Calculated properties

DFT-PBE run on CoTiGe2Si2 (R3m, No. 160), neutral titanium interstitial (Ti_{i}), supercell size: 24 atoms finished: density of states within about 0.4 eV of the Fermi level = 0.480 states/eV per atom
DFT-PBE run on Ga2S2Se(100) surface (Imm2, No. 44), 7.5-Å-thick slab finished: mean distance to the nearest neighbour = 2.284 Å, distance between the film's outermost nuclei = 7.672 Å, shortest distance between two atoms = 2.233 Å
DFT (r2SCAN) run on W2Ta2GeSi7 (Cm, No. 8), arsenic-for-silicon substitution (AsSi) (site 5 of 7), doped with 3.57% arsenic finished: density of states within about 0.4 eV of the Fermi level = 0.221 states/eV per atom
DFT-PBEsol run on Zr2CN (R-3m, No. 166) finished: volume = 12.3 Å³/atom
DFT-PBEsol run on Zn2GeSiN4 (Pc, No. 7), neutral germanium antisite on the zinc site (GeZn) (site 2 of 2), 32-atom supercell, elemental reference states finished: formation energy = 2.92 eV
DFT-PBEsol run on Al2Ga2NAsP2 (Pm, No. 6) (remark: doubtful: it includes the strain energy of another functional's geometry) finished: energy of mixing from Ga2Al2NP3 and Ga2Al2NAs3 in the Pm structure = 11.73 meV/atom
DFT-PBEsol run on TaMo5 (Cmmm), (010) surface, 20.2 Å film finished: work function = 4.60 eV
DFT (LDA) run on HgZnSe2 (P3m1), (11-20) surface, 6.2 Å film finished: electron affinity = 4.55 eV
DFT (LDA) run on Au2AgSn (Cmcm), (001) surface, 7.4 Å film finished: calculated band gap = 0.00 eV
DFT (LDA) run on Ge2SiN4 (I-42d, No. 122), neutral vacancy on the nitrogen sublattice (VN), supercell size: 28 atoms (remark: doubtful: the moment doesn't fit the electron count, so bands are partly filled on this k-mesh) finished: net spin moment of the cell = 0.617 μB, largest spin moment on one atom = 0.173 μB
DFT-PBEsol run on beta-Si3N4 (P63/m) finished: volume = 10.6 Å³/atom; vs measured: volume 10.42 Å³/atom (diffraction)
MACE-MPA-0 (machine-learned potential) run on AlCo2Nb (P4/mmm, No. 123) finished: volume = 13.0 Å³/atom
PBEsol+D3 run on NaCl-type GaN(001) surface, 8.4-Å-thick slab finished: ionization energy = 4.78 eV; vs measured: GaN (P63mc): ionisation energy 7.5 eV (p-type; sum of electron affinity and band gap)
DFT (r2SCAN) run on Cu2NiCo(110) surface (Pmmm, No. 47), 8.1-Å-thick slab finished: density of states within about 0.2 eV of the Fermi level = 0.711 states/eV per atom, spin polarisation near the Fermi level = -54.16 %, largest spin moment on one atom = 1.959 μB
PET-MAD-S 1.6 (machine-learned potential) run on BeGeAsP (I2_12_12_1, No. 24) finished: bulk modulus = 76 GPa
DFT (LDA) run on C40 MoSi2(0001) surface, 8.8-Å-thick slab finished: work function = 4.65 eV; vs measured: MoSi2 (I4/mmm): work function 4.5 eV (approximate mid-value of reported values)
DFT-PBE run on PbSi9 (R3m), (11-20) surface, 7.9 Å film finished: density of states at the Fermi level = 0.261 states/eV per atom
DFT-PBE run on CuAgS2(010) surface (P2_1/c, No. 14), 4.7-Å-thick slab finished: surface energy = 0.36 J/m2
rev-vdW-DF2 run on Ga5InTe6 (Cm, No. 8) finished: formation energy = -0.32 eV/atom
DFT-PBEsol run on B3C6PN2 (P1, No. 1), oxygen-for-nitrogen substitution (ON) (site 2 of 2), 1 in every 8 substituted finished: substitution energy = 0.16 eV
GLLB-SC run on orthorhombic GeS (Pnma), sheet, 2 layers finished: hole mass (harmonic mean over directions) = 0.446 m_e
rev-vdW-DF2 run on ordered PbS0.5Se0.5(11-20) surface (R-3m, No. 166), 4.3-Å-thick slab finished: electron affinity = 3.21 eV
PBE+D3(BJ) run on hcp La (P63/mmc), (0001) surface, 15.2 Å film finished: work function = 3.17 eV; vs measured: La (α, hexagonal, P63/mmc): work function 3.5 eV
DFT-PBE run on Si6CGe5 (Pmm2, No. 25), boron-for-silicon substitution (BSi) (site 2 of 4), 1 in every 12 substituted (remark: doubtful) finished: net spin moment of the cell = 0.110 μB, largest spin moment on one atom = 0.015 μB
DFT-PBE run on full-Heusler SnCo2V finished: density of states within about 0.4 eV of the Fermi level = 0.852 states/eV per atom, largest spin moment on one atom = 1.049 μB
DFT-PBE run on Pb4S3Se (R-3m), (10-10) surface, 6.1 Å film finished: ionization energy = 4.55 eV
DFT-PBE run on In2AlNSb2 (P3m1) finished: density of states within about 0.4 eV of the Fermi level = 0.217 states/eV per atom
DFT-PBEsol run on cubic Ti2C, neutral vacancy on the carbon sublattice (VC), supercell size: 24 atoms finished: mean outward shift of the defect site's first shell of neighbours = 0.015 Å, largest shift of a host atom = 0.045 Å
DFT-PBE run on MoGeSi (I4mm), neutral Si-on-Mo antisite, 27-atom cell, from the pure elements (remark: doubtful: it includes the strain energy of another functional's geometry) finished: formation energy = 4.68 eV
DFT-PBEsol run on CsCl-type RbBr(110) surface (Pm-3m, No. 221), 14.4-Å-thick slab finished: mean distance to the nearest neighbour = 3.495 Å, distance between the film's outermost nuclei = 11.50 Å, shortest distance between two atoms = 3.466 Å
PET-MAD-S 1.6 (machine-learned potential) run on ordered W0.5Mo0.5N (P3m1, No. 156) finished: shear modulus (Hill average) = 65.13 GPa, Young's modulus (Hill average) = 179.3 GPa, elastic constant C11 = 311.9 GPa, elastic constant C12 = 124.7 GPa, elastic constant C13 = 258.9 GPa, elastic constant C33 = 544.0 GPa
PET-OMAD-S (machine-learned potential) run on γ-MoC (P-6m2), (11-20) surface, 7.3 Å film finished: surface energy = 3.60 J/m2